Simulation summary

crystal & symmetry & system & measured & theory & remark & result \\
\hline
SrTiO & P$\bar{3}$m1, no. 164 & - & - & r²SCAN & - & volume 17.6 A^3/atom \\
Nd$_6$Fe$_2$Ga & Immm, no. 71 & - & - & r²SCAN & 4f levels left out & calculated bandgap 0.00 eV \\
Ti$_3$Rh$_5$ & Pbam, no. 55 & - & - & r²SCAN & - & modulus of rigidity 76 GPa; Young's modulus 204 GPa \\
Ce$_2$MnN$_3$ & Immm, no. 71 & - & - & r²SCAN & - & highest magnetic moment on any atom 2.58 Bohr magnetons; magnetisation μ$_{0M}$ 0.00 T; absolute value of the spin polarization at E$_F$ 0.00 %; ferromagnetic stabilization energy relative to the lowest competing magnetic order -124 meV per magnetic atom \\
MnAl3C3 & R3m & - & - & r²SCAN & - & ΔE$_f$ 0.00 eV per atom \\
IrTaO5 & P21/c & - & - & r2SCAN+rVV10 & - & ΔE$_f$ -1.94 eV per atom \\
BiMnV2Te2 & P-3m1 & - & - & r2SCAN+rVV10 & - & net spin moment 0.68 Bohr magnetons per atom \\
NiBF6 & P-1 & - & - & r2SCAN+U & the magnetic order is undecided & highest magnetic moment on any atom 1.70 Bohr magnetons; magnetisation μ$_{0M}$ 0.12 T; ferromagnetic stabilization energy relative to the lowest competing magnetic order 0.0 meV per magnetic atom \\
CaMn$_2$GeN$_4$ & P2$_1$/c, no. 14 & - & - & r²SCAN & - & net spin moment 0.38 Bohr magnetons per atom \\
V$_4$MnNiIrSn & P4/mmm, no. 123 & no spin & - & r²SCAN & - & volume 13.7 A^3/atom \\
FeNiPd$_2$As$_2$ & P$\bar{4}$m2, no. 115 & - & - & r²SCAN & - & volume 14.1 A^3/atom \\
Ba$_2$Fe$_3$CdAs$_4$ & P4/nmm, no. 129 & - & - & PBEsol & - & ω$_{ln}$ 16.8 meV; λ⟨ω²⟩ 72 meV² \\
Fe$_{11}$Co$_2$Pd$_3$ & Pm$\bar{3}$m, no. 221 & - & - & r²SCAN & - & theoretical density 8.70 g/cm3; signed distance to the hull of all other phases (positive above) 76 meV per atom; energy of cohesion 4.61 eV per atom; DOS at the Fermi level 0.63 per eV per atom \\
La$_5$Ta$_2$O$_{12}$ & C2/m, no. 12 & - & - & r²SCAN & - & volume 15.6 A^3/atom \\
Ti$_2$CO$_2$ & C2/c, no. 15 & - & - & r2SCAN+rVV10 & - & calculated smallest direct gap 1.28 eV \\
SrLaFeTaO$_6$ & Pc, no. 7 & - & - & r2SCAN+U & - & volume 13.0 A^3/atom \\
Ti$_2$Ta$_3$Nb$_4$WS$_{16}$ & P$\bar{6}$m2, no. 187 & - & - & r2SCAN+rVV10 & - & ΔE$_f$ -1.37 eV per atom \\
B$_8$O$_3$S$_6$(10$\bar{1}$2) & P321, no. 150 & - & - & r2SCAN+rVV10 & perhaps lowered by a distortion & surface energy γ 0.54 J m-2 \\
MnFeN & P31m, no. 157 & - & - & LDA & - & theoretical density 8.02 g/cm3; signed distance to the hull of all other phases (positive above) 60 meV per atom; DOS at the Fermi level 1.16 per eV per atom \\
MgWAg$_2$ & Pmma, no. 51 & - & - & r²SCAN & - & volume 17.1 A^3/atom \\
Nb$_2$N$_3$ & P2$_1$/c, no. 14 & no spin & - & r²SCAN & - & ΔE$_f$ -1.13 eV per atom \\
Cu2NiV2O8 & C2/m & - & - & r2SCAN+U & - & theoretical density 4.81 g/cm3; signed distance to the hull of all other phases (positive above) 27 meV per atom \\
ScZrN & P4/mmm & - & - & r²SCAN & - & net spin moment 0.00 Bohr magnetons per atom \\
Co15Ni2Pd & P-62m & - & - & r2SCAN+DMFT at 600 K with a fixed double counting, paramagnetic & - & calculated paramagnetic-phase band gap from dynamical mean-field theory 0.0 eV \\
LuZrCN(10$\bar{1}$4) & R3m, no. 160 & - & - & r²SCAN & - & surface energy γ 1.47 J m-2 \\
MnGa$_4$ & Im$\bar{3}$m, no. 229 & double counting: fixed, bands: r2scan, kelvin: 600 & MnGa4 (Im-3m): band gap 0 eV (a metal, no gap) & r2SCAN+DMFT at 600 K with a fixed double counting, paramagnetic & - & calculated paramagnetic-phase band gap from dynamical mean-field theory 0.0 eV; largest long-lived local moment along one axis in paramagnetic DMFT 0.62 Bohr magnetons; max. local √⟨m_z²⟩ (DMFT) 1.99 Bohr magnetons \\
BaSb$_2$Te$_4$(100) & I$\bar{4}$2d, no. 122 & - & - & r²SCAN & may be polar & surface energy γ 0.28 J m-2 \\
Be$_{23}$Si$_5$N$_{22}$ & Pmm2, no. 25 & - & - & r²SCAN & - & net spin moment 0.00 Bohr magnetons per atom \\
Li$_5$BO$_4$ & Pbca, no. 61 & - & - & r²SCAN & - & theoretical density 2.34 g/cm3; signed distance to the hull of all other phases (positive above) 44 meV per atom; energy of cohesion 4.79 eV per atom \\
Sr$_4$Y$_4$Mn$_2$Fe$_3$Zr$_3$O$_{24}$ & Cc, no. 9 & - & - & r²SCAN & - & highest magnetic moment on any atom 3.86 Bohr magnetons; magnetisation μ$_{0M}$ 0.00 T; ferromagnetic stabilization energy relative to the lowest competing magnetic order -81 meV per magnetic atom \\
U$_2$TiC$_2$ & P2/c, no. 13 & - & - & r²SCAN & the magnetic order is undecided & highest magnetic moment on any atom 0.55 Bohr magnetons; magnetisation μ$_{0M}$ 0.00 T; absolute value of the spin polarization at E$_F$ 0.00 %; ferromagnetic stabilization energy relative to the lowest competing magnetic order -2 meV per magnetic atom \\
LaAgMgSe3 & Pnma & - & - & r²SCAN & - & net spin moment 0.00 Bohr magnetons per atom \\